Simulation summary

## CsPaSe<sub>3</sub> (Pm-3m)
PBEsol results
net magnetic moment: 0.00 μB per atom

## BaRh<sub>2</sub>Sn<sub>2</sub> (I4/mmm), spin polarization neglected
r2SCAN results
shear modulus: 34 GPa
Young's modulus: 88 GPa

## TiO2 (Pmmn)
r2SCAN results
density: 3.86 g/cm³
cohesive energy: 6.72 eV/atom
experiment: TiO2 (rutile, P42/mnm): density = 4.25 g/cm³ (from X-ray cell), cohesive energy = 6.6 eV per atom

## Tl<sub>2</sub>HgO<sub>2</sub> (C222<sub>1</sub>)
HSE06 results
calculated least direct gap: 2.09 eV

## barium aluminate (P2<sub>1</sub>2<sub>1</sub>2<sub>1</sub>)
r2SCAN results
net magnetic moment: 0.00 μB per atom

## DyCuS<sub>2</sub> (Pnma)
r2SCANh results
density: 5.83 g/cm³
energy above competing phases: -12 meV/atom

## Sr<sub>5</sub>CdSn<sub>3</sub> (P6<sub>3</sub>/mcm)
r2SCAN results
density: 4.77 g/cm³
energy above competing phases: 100 meV/atom
cohesive energy: 2.82 eV/atom
states at Fermi level: 0.85 per eV per atom

## TiVB<sub>8</sub> (Pmmm)
the learned potential PET-OMATPES, at its own relaxed structure and not DFT's results
volume in a learned potential, at its own relaxed structure: 8.20 Å³ per atom
formation energy in a learned potential, at its own relaxed structures: -0.276 eV per atom
energy above rivals in a learned potential, at its own relaxed structures: 291 meV per atom

## La<sub>2</sub>Ru<sub>2</sub>I (P6<sub>3</sub>/mmc)
r2SCAN+rVV10 results
remark: the magnetic order is undecided
largest atomic moment: 0.63 μB
magnetisation: 0.11 T
size of the spin polarisation at Fermi level: 22 %
lead of parallel spins over the best other order: 1 meV per magnetic atom

## chromium nitride (R-3m)
the learned potential PET-OMATPES, at its own relaxed structure and not DFT's results
volume in a learned potential, at its own relaxed structure: 9.06 Å³ per atom
formation energy in a learned potential, at its own relaxed structures: -0.818 eV per atom
energy above rivals in a learned potential, at its own relaxed structures: 21 meV per atom
experiment: CrN (Fm-3m): volume = 8.92 Å³/atom (diffraction), formation enthalpy = -123.1 kJ/mol (298 K)

## cubic cesium silver bismuth bromide
rev-vdW-DF2 results
formation energy: -1.16 eV per atom

## La<sub>2</sub>NiO<sub>4</sub> (I4/mmm)
r2SCAN+U+rVV10 results
formation energy: -3.04 eV per atom

## K<sub>3</sub>LaF<sub>6</sub> (P-3m1)
r2SCAN results
net magnetic moment: 0.00 μB per atom

## Nb<sub>2</sub>CoB<sub>2</sub> (Immm)
r2SCAN results
shear modulus: 189.2 GPa
Young's modulus: 462 GPa

## KAcTe<sub>2</sub> (R-3m)
PBEsol results
volume: 40.0 Å³ per atom

## Li<sub>2</sub>Fe<sub>3</sub>SbO<sub>8</sub> (Cm)
HSE06 results
volume: 10.6 Å³ per atom

## Ni2CoO4 (Pmma)
r2SCAN+U results
formation energy: -1.08 eV per atom

## LaMnFeS4 (I222)
r2SCAN results
net magnetic moment: 0.00 μB per atom

## Tl(PF<sub>6</sub>)Kr<sub>2</sub> (Fm-3m)
r2SCAN results
volume: 19.7 Å³ per atom

## 2H-molybdenum ditelluride (P6<sub>3</sub>/mmc)
r2SCAN+D4 results
formation energy: -0.31 eV per atom
experiment: MoTe2 (P21/m): formation enthalpy = -84 kJ/mol, or -0.2902 eV/atom (powder, 298.15 K, quoted from O'Hare and Hope)

## CeCo3P2 (P6/mmm)
r2SCAN results
density: 7.66 g/cm³
cohesive energy: 4.82 eV/atom
states at Fermi level: 0.75 per eV per atom

## VIBr (Imma)
r2SCAN+U results
formation energy: -0.98 eV per atom

## geikielite (magnesium titanate)
HSE06 results
volume: 10.2 Å³ per atom
experiment: volume = 10.26 Å³/atom (diffraction)

## PdB (P6<sub>3</sub>/mmc), (10-10)-oriented surface
r2SCAN results
work function: 4.46 eV

## Ta<sub>2</sub>NSe<sub>2</sub> (P-3m1)
r2SCAN+rVV10 results
volume: 17.3 Å³ per atom

## RbTl<sub>4</sub>S<sub>3</sub> (I422)
PBEsol results
density: 7.00 g/cm³

## Cs4Ni3F10 (Cmce)
r2SCAN+U results
spin polarisation of a current along its best direction: 0.0 %
largest altermagnetic splitting: 0.00 eV
mean altermagnetic splitting: 0.000 eV
lead of the best altermagnetic order over the best other: -0.2 meV per magnetic atom

## Hf5AlSn2 (I4/mcm)
r2SCAN results
net magnetic moment: 0.00 μB per atom

## VO (Pmmn)
r2SCAN+U results
magnetisation: 0.00 T
lead of parallel spins over the best other order: -329.3 meV per magnetic atom

## cobalt oxyhydroxide (R3m)
r2SCAN+rVV10 results
net magnetic moment: 0.00 μB per atom

## LiCdTl (I4mm)
r2SCAN results
formation energy: -0.13 eV per atom

## Cs<sub>3</sub>LaV<sub>2</sub>O<sub>8</sub> (P-3m1)
r2SCAN+rVV10 results
density: 4.61 g/cm³
energy above competing phases: -16 meV/atom
cohesive energy: 5.62 eV/atom